DFT results

Within PBEsol, macedonite (PbTiO$_{3}$) (+2% biaxial strain in the (100) plane) is found to have an average volume per atom of 13.0 Å^3/atom. Experimentally, unstrained PbTiO3 (P4mm) has a volume of 12.66 Å³/atom (90 K, diffraction). BaCu$_{2}$P$_{2}$ (I4/mmm) was studied in r²SCAN, where its near-Fermi-level density of states (DOS, window half-width ≈ 0.2 eV) equals 0.492 states/eV per atom, its G$_{H}$ equals 37.09 GPa, its E$_{VRH}$ equals 94.84 GPa, its C11 equals 150.4 GPa, its C12 equals 22.03 GPa and its C13 equals 57.47 GPa. MoW$_{3}$O$_{12}$ (P4) was studied in r²SCAN, where its maximum zone-centre phonon frequency ω$_{max}$ of the modelled cell equals 1069 cm-1. Within r²SCAN+D3(BJ), YInSc2Al2N6 (Cm) (+4.5% shear strain between [001] and [010]) is found to have a direction-averaged optical dielectric constant of 7.564 and a directionally averaged long-wavelength refractive index of 2.750.